[r²SCAN] AuLi (space group P6_3/mmc, hexagonal) (remark: without LO-TO splitting): highest phonon wavenumber at q = 0 (without LO–TO splitting) = 336 1/cm
[LDA] CaCN2 (space group R-3m, rhombohedral), at the lattice parameters of CdCN2 (remark: without LO-TO splitting): highest phonon wavenumber at q = 0 (without LO–TO splitting) = 2179 1/cm [experiment: unstrained CaCN2 (R-3m): highest zone-centre phonon 2031 cm⁻¹ (powder, IR absorption)]
[GGA-PBEsol] rock-salt ZrB (space group Fm-3m) (remark: without LO-TO splitting): highest phonon wavenumber at q = 0 (without LO–TO splitting) = 447 1/cm
[SevenNet-l3i5+D3(BJ) (machine-learned potential)] ScInAl2N4 (space group P4mm, tetragonal) (remark: without LO-TO splitting): highest phonon wavenumber at q = 0 (without LO–TO splitting) = 795 1/cm
[PET-OMAD-S (machine-learned potential)] NbVB (space group P3m1) (remark: without LO-TO splitting): highest phonon wavenumber at q = 0 (without LO–TO splitting) = 634 1/cm
[GGA-PBEsol] rocksalt NaF (space group Fm-3m, cubic) (remark: without LO-TO splitting): highest phonon wavenumber at q = 0 (without LO–TO splitting) = 244 1/cm [experiment: highest zone-centre phonon 250.5 cm⁻¹]
[r²SCAN] MoRuCo2 (space group P4/mmm, tetragonal) (remark: without LO-TO splitting): highest phonon wavenumber at q = 0 (without LO–TO splitting) = 239 1/cm
[GGA-PBEsol] CdTe (remark: without LO-TO splitting): highest phonon wavenumber at q = 0 (without LO–TO splitting) = 142 1/cm [experiment: highest zone-centre phonon 141 cm⁻¹ (Raman scattering)]
[PET-OMAD-S (machine-learned potential)] TiWC (space group I-4m2, tetragonal) (remark: without LO-TO splitting): highest phonon wavenumber at q = 0 (without LO–TO splitting) = 786 1/cm
[EAM (force field)] D022 TiAl3 (remark: doubtful: it relaxed to a cell whose proportions differ from the given one's by over 8%; without LO-TO splitting): highest phonon wavenumber at q = 0 (without LO–TO splitting) = 386 1/cm
[GGA-PBE] hcp Hf (space group P6_3/mmc, hexagonal) (remark: without LO-TO splitting): highest phonon wavenumber at q = 0 (without LO–TO splitting) = 95 1/cm
[GFN1-xTB (tight binding)] TiN (remark: without LO-TO splitting): highest phonon wavenumber at q = 0 (without LO–TO splitting) = 286 1/cm